At the DD-r²SCANH level, NaLiCdSnS3Se [P1, triclinic] shows a calculated band gap Eg of 3.22 eV.
According to MACE-MPA-0 (machine-learned potential), B2 PdIn (+2.25% uniaxial deformation along [111], cell otherwise fixed) has a wavenumber of the lowest-lying optical phonon at the Brillouin zone centre (negative if imaginary) of 112.7 cm^-1.
According to M06-SX, PtNiTe4 [P2/m, monoclinic] has a calculated band gap Eg of 0.00 eV.
At the DFT-r2SCAN level, TiRu5Si4 [P4/mmm, tetragonal] shows a ΔHf of -0.70 eV per atom.
At the DFT-HSE06 level, TiCo2Al2 [I4/mmm, tetragonal] (external pressure of 6 GPa) (remark: doubtful: it relaxed to a cell whose proportions differ from the given one's by over 8%) shows a calculated band gap Eg of 0.00 eV.
At the DFT-r2SCAN level, Ca2IrAgC [P4/mmm, tetragonal] shows a ΔHf of -0.37 eV per atom.
According to HSE06+D3(BJ), In6Te5S [Cm, monoclinic] has a direction-averaged hole mass mh (harmonic mean) of 0.222 mₑ, a shear modulus (VRH average) of 16.09 GPa, an E_Hill of 40.61 GPa, a largest normal-mode wavenumber at the simulation cell's Brillouin-zone center of 276.4 cm^-1, an InTe–InS mixing energy (R-3m endmembers as reference) of 11.83 meV atom⁻¹ and a Poisson's ratio from the Hill-averaged bulk and shear moduli of 0.262.
According to DFT-r2SCAN, ordered Sn0.125Si0.375Ge0.5 [P3m1, trigonal] has an atomic volume of 23.1 Å³/atom.
According to DFT-r2SCAN, Cd5MgSe4Te2 [P3m1, trigonal] has a wavenumber of the lowest-lying optical phonon at the Brillouin zone centre (negative if imaginary) of 20.34 cm^-1, a mean phonon thermal conductivity κph at a temperature of 300 K of 3.547 W/(m·K), a κ_lat ⊥ c at 300 K of 4.070 W/(m·K) and an orientation-averaged phonon thermal conductivity at 300 K for isotopically pure material of 3.611 W/(m·K).
At the DFT-PBEsol level, PdAg2I6 [P-31m, trigonal] shows an atomic volume of 30.2 Å³/atom.
At the DFT-r2SCAN level, RbLiZnS2 [C2/c, monoclinic] (+4.5% (100) biaxial strain, out-of-plane dimension fixed) (remark: without LO-TO splitting) shows a maximum zone-center phonon frequency (no LO-TO splitting) of 315 cm^-1.
At the DFT-r2SCAN level, Pt2Pd2Mg [Immm, orthorhombic] shows a theoretical density of 13.69 g cm⁻³, a ⟨dNN⟩ of 2.744 Å, a lattice constant a of 2.798 Å, a b-axis lattice constant of 3.926 Å, a cell length c of 13.85 Å and a ⟨d⟩ from the Mg site to its 12 NNs of 2.777 Å.
At the PET-OMat-S (machine-learned potential) level, AuSn2 [Pnnm] (+3% biaxial strain in the (010) plane) (remark: doubtful: it relaxed to a cell whose proportions differ from the given one's by over 8%) shows an atomic volume of 27.2 Å³/atom. Measurements on unstrained AuSn2 (Pbca) find a volume of 23.72 Å³/atom (diffraction).
According to rVV10, Pb3CdSSe3 [Imm2] (+1% biaxial strain in the (001) plane) (remark: without LO-TO splitting) has a maximum zone-center phonon frequency (no LO-TO splitting) of 204 cm^-1.
According to DFT-r2SCAN, NaMgRhH6 [F-43m, cubic] has a conduction-band effective mass of 0.49 mₑ.
At the DFT-PBEsol level, Ag2CdI4 [P-42m] shows a direction-averaged hole mass mh (harmonic mean) of 0.538 mₑ, a shear modulus (VRH average) of 6.20 GPa, an E_Hill of 16.49 GPa, an elastic tensor component C11 of 20.60 GPa and an elastic tensor component C12 of 12.39 GPa.
At the CHGNet 0.3.0 (machine-learned potential) level, CrB-type YSi [Cmcm] (-4.5% uniaxial strain along [010], other dimensions held) shows a wavenumber of the lowest-lying optical phonon at the Brillouin zone centre (negative if imaginary) of 79.23 cm^-1.
According to r²SCAN+D4, ordered K0.75Rb0.25Cl [Cmmm, orthorhombic] (remark: without LO-TO splitting) has a maximum zone-center phonon frequency (no LO-TO splitting) of 157 cm^-1.
At the MACE-MPA-0 (machine-learned potential) level, B19 TiAu [Pmma, orthorhombic] shows a wavenumber of the lowest-lying optical phonon at the Brillouin zone centre (negative if imaginary) of 58.51 cm^-1.
According to DFT-PBEsol, InGa5Sb6 [P3m1, trigonal] (-3% (10-10) biaxial strain, out-of-plane dimension fixed) has an E_strained − E_unstrained of 20.98 meV atom⁻¹ and an avg. in-plane stress (+ = tension) of -4.058 GPa.
At the r²SCAN+D3(BJ)-ATM level, Rb2MgI4 [I4/mmm, tetragonal] shows a ΔHf of -1.70 eV per atom.
According to DFT-HSE06, V5Mo [P4/mmm, tetragonal] has a wavenumber of the lowest-lying optical phonon at the Brillouin zone centre (negative if imaginary) of -108.3 cm^-1.
At the WC level, Sc2Au2CuZnAl2 [P-4m2, tetragonal] (remark: doubtful: it includes the strain energy of another functional's geometry) shows a ΔHf of -0.62 eV per atom.
At the DFT-r2SCAN level, Ti3GeTe8 [P2] (remark: doubtful: the cell and its end members may not have kept one structure) shows a GeTe2–TiTe2 mixing energy (Pbcn endmembers as reference) of 27.49 meV atom⁻¹.